First-principles data

Compound; Space group; System; Method; Remark; Result; expt.
GaSeBr; P21/m, #11; -; SCAN; doubtful: it includes the strain energy of another functional's geometry; enthalpy of formation -0.83 eV/atom; -
In6S2Se2Te5; C2/m, #12; -; HSE06+D3(BJ); -; theoretical bandgap energy 0.00 eV; -
wurtzite-derived Mg2SbN3; Cmc21; -; r²SCAN; -; "ρ 4.354 g cm⁻³; ⟨d_NN⟩ 2.006 angstrom; unit cell dimension a 10.26 angstrom; unit-cell edge length b 5.897 angstrom; lattice parameter c 5.357 angstrom; ⟨d⟩ from the Sb site to its 4 NNs 1.997 angstrom"; -
tungsten diboride; R-3m, #166; -; BEEF-vdW; -; enthalpy of formation -0.33 eV/atom; -
ordered ZnYCuAs1.5P0.5; Cm, #8; -1% biaxial strain in the (001) plane; PBEsol; -; V/N 18.3 Å³/atom; -
CaMgIn4O8; Pm, #6; -; vdW-DF3-opt2; doubtful: it relaxed to a cell whose proportions differ from the given one's by over 8%; theoretical bandgap energy 1.49 eV; -
MgSc2SeSTe2; P1; -; PBEsol; -; "lowest optical-branch frequency at the BZ center (negative for an imaginary mode) 43.71 cm^-1; orientationally averaged electronic relative permittivity ε_r,∞ 6.347; mean long-wavelength refractive index 2.519"; -
V10CuAg; C2/m; -; PET-MAD-S 1.6 (machine-learned potential); -; enthalpy of formation 0.11 eV/atom; -
HgPbSe2; P-4m2, #115; +1% biaxial strain in the (110) plane; HSE06; -; out-of-plane strain ε_⊥ for the (110) orientation -1.694 %; -
Pd2In; P-1, #2; -; PBEsol; -; D(E) averaged from about 0.4 eV below to about 0.4 eV above E_F 0.328 states/eV per atom; -
Mg2LiInS4; I-42m, #121; -; r2SCAN+D4; -; V/N 22.5 Å³/atom; -
ZrTiHf2O8; Immm; -; PBEsol; -; incompressibility 222 GPa; -
Mg5S3Te2; I-4m2; -; PBEsol; without LO-TO splitting; highest-frequency Γ mode without LO–TO splitting 345 cm^-1; -
ordered MgS0.5Te0.5; R3m, #160; -; HISS+SOC; -; theoretical bandgap energy 2.37 eV; -
MgCd3Zn3S7; R3m, #160; -; r²SCAN; -; harmonic average of the effective mass of holes over crystal directions 0.510 m0; -
SnPb4Se4Te; R3m, #160; -; rVV10; -; V/N 31.1 Å³/atom; -
ordered CaGeTe1.5Se0.5; Pm, #6; -; rev-vdW-DF2; -; "harmonic average of the effective mass of holes over crystal directions 0.599 m0; energy of mixing ΔE_mix (reference states: CaGeTe2 and CaGeSe2, both in space group R-3m) 13.86 meV per atom"; -
Zr3B4; Immm; -; PBEsol; -; V/N 11.8 Å³/atom; -
LaPd2Ag3; P6/mmm, #191; -; PBEsol; -; V/N 19.2 Å³/atom; -
Fe2CrCSn; P4/mmm, #123; +1.5% uniaxial strain along [001]; PBEsol+DMFT; -; theoretical bandgap energy 0.00 eV; -
Ti4Ni4In2BiSb; I-4; -; HSE06; -; lowest optical-branch frequency at the BZ center (negative for an imaginary mode) 91.65 cm^-1; -
MoGeO2; R-3m; -1% uniaxial strain along [11-20]; rMS-RPBEl; doubtful; D(E) averaged from about 0.2 eV below to about 0.2 eV above E_F 0.331 states/eV per atom; -
NaLi2BiBr6; R-3, #148; -; LDA; -; theoretical minimum vertical band gap 3.417 eV; -
ordered Sc0.5Al0.5N; P-4m2, #115; +1% biaxial strain in the (110) plane; PBEsol; -; theoretical bandgap energy 2.11 eV; -
CsCl-type rhodium aluminide; -; -3% biaxial strain in the (110) plane; rev-vdW-DF2; without LO-TO splitting; highest-frequency Γ mode without LO–TO splitting 338 cm^-1; -
yttrium orthoaluminate; P3m1, #156; -2% biaxial strain in the (0001) plane; DD-r2SCANH; -; theoretical minimum vertical band gap 6.255 eV; -
ordered Mg0.25Zn0.75S; R3m, #160; -; r²SCAN; without LO-TO splitting; highest-frequency Γ mode without LO–TO splitting 395 cm^-1; -
RePd2; Cmcm, #63; on the lattice of ReNi2; HSE06; -; theoretical bandgap energy 0.00 eV; -
Na3AgAu2F6; C2/m; -; PBEsol; -; "mean bond length at the Ag site for 2-fold coordination 2.083 angstrom; mean bond length at the Au site for 2-fold coordination 2.003 angstrom"; -
shcherbinaite (vanadium(V) oxide); -; -; HLE17; -; theoretical bandgap energy 1.87 eV; optical gap 2.35 eV (layered bulk V2O5, optical measurement from earlier literature)
YZrP2; P4/mmm, #123; -; vdW-DF-cx; -; "D(E) averaged from about 0.2 eV below to about 0.2 eV above E_F 0.340 states/eV per atom; avg. Fermi velocity v_F 7.241 10⁵ m/s"; -
Cr2SiMoC4; P3m1; -; r²SCAN; -; "ρ 5.014 g cm⁻³; ⟨d_NN⟩ 1.932 angstrom; unit cell dimension a 3.138 angstrom; lattice parameter c 10.72 angstrom; ⟨d⟩ from the Cr site to its 4 NNs 1.951 angstrom"; -